DFT results

Compound & Space group & Case & Method & Remark & Result & experiment \\
\hline
KNaI2 & R-3m & (11-20) surface, 9.4 Å film & DFT-HSE06 & - & ionisation energy 6.24 eV & - \\
ScGe2InTe5 & P3m1, no. 156 & Sb_Te (site 1 of 5), doped with 5% antimony & rev-vdW-DF2 & doubtful: the average over energy may be far from the value at the Fermi level itself, and can even change the other way & mean density of states in a window of roughly ±0.4 eV centred on E_F 0.364 states/eV per atom & - \\
BiSbTe3 & - & neutral Te-on-Bi antisite in a sheet, 35-atom cell, from the pure elements & r2SCAN+D3(BJ) & doubtful: it includes the strain energy of another functional's geometry & formation energy 1.56 eV & - \\
NbMoN2 & P3m1, no. 156 & (11-20) face, 5.8 Å thick film & DFT-PBE & - & γ_surf 2.39 J m⁻² & - \\
Ru3Ga & P63/mmc & (0001) surface, 6.5 Å film & DFT-PBE & - & γ_surf 1.59 J m⁻² & - \\
B33 HfNi & Cmcm, no. 63 & - & SevenNet-0 (machine-learned potential) & - & enthalpy of formation -0.53 eV atom⁻¹ & formation enthalpy -96.7 kJ/mol (by direct synthesis calorimetry) \\
CoRuAl2 & Fm-3m, no. 225 & Va_Ru (q = 0), relative to the pure elements, supercell of 32 atoms & DFT-PBE & - & formation energy 1.60 eV & - \\
TlSbPBr & R3m, no. 160 & - & CHGNet 0.3.0 (machine-learned potential) & - & mean atomic volume 30.2 Å^3/atom & - \\
Li4SeS3 & P3m1, no. 156 & - & DFT (LDA) & - & hole effective mass (harmonic mean over directions) 0.712 m0; alloy formation enthalpy from the P63/mmc parent compounds LiS and LiSe 8.252 meV/atom & - \\
MgMn4O6 & P-1, no. 2 & F_i (q = 0), 33-atom host supercell & DFT-r2SCAN & - & total magnetization of the cell 5 Bohr magnetons; highest spin magnetic moment among all atomic sites 3.883 Bohr magnetons & - \\
SnSi3C4 & P-43m, no. 215 & Ga_Sn, 1 of 8 replaced & revPBE+D3(BJ) & - & highest spin magnetic moment among all atomic sites 0.041 Bohr magnetons & - \\
K2NaLiTa4O12 & Amm2, no. 38 & - & DFT-PBEsol & - & conduction-band effective mass 0.46 m0 & - \\